Simulation summary

Calculations on GeSiP₂ [R3m] with r²SCAN yield a volume of 22.1 Å³/atom.
Experiment gives LiTi2O4 (Fd-3m) a volume of 10.55 Å³/atom (diffraction). Calculations on LiTi₂O₄ [R-3m] with r2SCAN+U yield a volume of 10.7 Å³/atom.
In the lab, BaEu2PdO5 (P4/mbm) shows a volume of 14.40 Å³/atom (diffraction). With r²SCAN, we obtain for BaEu₂PdO₅ [P4/mbm] a volume of 14.5 Å³/atom.
With r²SCAN, we obtain for LuMg₃ [Fm-3m] a volume of 23.6 Å³/atom.
Calculations on MnFeSe₂ [Pccm] with r²SCAN yield a volume of 23.8 Å³/atom.
With r²SCAN, we obtain for Cs₇Fe₄As₄Cl₅ [P4/mmm] a volume of 29.7 Å³/atom.
Calculations on CsNiMoCl6 [P-6m2] with r2SCAN+U+rVV10 yield a volume of 29.7 Å³/atom.
As measured, Mn3NiN (Pm-3m) has a volume of 11.74 Å³/atom (diffraction). With r2SCAN+rVV10, we obtain for manganese nickel nitride [P4/nmm] a volume of 11.3 Å³/atom.
With r²SCAN, we obtain for Ba₅Pd₂Pb [I4/mcm] a volume of 38.4 Å³/atom.
With r²SCAN, we obtain for Gd₃Ru [Pnma] a volume of 27.4 Å³/atom.
With rev-vdW-DF2, we obtain for LiCuTe [R-3m] a volume of 20.5 Å³/atom.
With r²SCAN, we obtain for Cs2InAsTe [Ima2] a volume of 44.1 Å³/atom.
In the lab, GaAsO4 (P3121) shows a volume of 13.63 Å³/atom (293 K, diffraction). Calculations on quartz-type gallium(III) arsenate with HSE06 yield a volume of 14.3 Å³/atom.
With r2SCAN+U, we obtain for Fe2OCl2 [I4/mmm] a volume of 18.7 Å³/atom.
With r²SCAN, we obtain for NbOs₂B₆ [Cmcm] a volume of 9.3 Å³/atom.
Calculations on Cs₂BaSrBi₂ [P2₁/m] with r2SCAN+rVV10 yield a volume of 47.4 Å³/atom.
Calculations on LiNi2FeO4 [Cmmm] with r2SCAN+U yield a volume of 9.1 Å³/atom.
When Bi2Te3 (R-3m) is measured, the volume is 33.95 Å³/atom (diffraction). Calculations on dibismuth tritelluride [C2/m] with r2SCAN+rVV10 yield a volume of 34.6 Å³/atom.
Calculations on Cs₂CaTa₂O₇ [Fmm2] with r²SCAN yield a volume of 16.1 Å³/atom.
As measured, Sr2Fe2O5 (Ima2) has a volume of 13.57 Å³/atom (diffraction). With r2SCAN+rVV10, we obtain for Sr₂Fe₂O₅ [I4/mmm] a volume of 13.1 Å³/atom.
Experiment gives BaThO3 (Pm-3m) a volume of 17.98 Å³/atom (diffraction). Calculations on BaThO3 [R-3c] with r²SCAN yield a volume of 18.4 Å³/atom.
Calculations on Zn2Ga3F13 [R-3m] with PBE yield a volume of 23.8 Å³/atom.
With r2SCAN+U, we obtain for orthorhombic Fe₂W₃O₁₂ a volume of 16.8 Å³/atom.
With r²SCAN, we obtain for Sc₂OsIr [Fm-3m] a volume of 16.4 Å³/atom.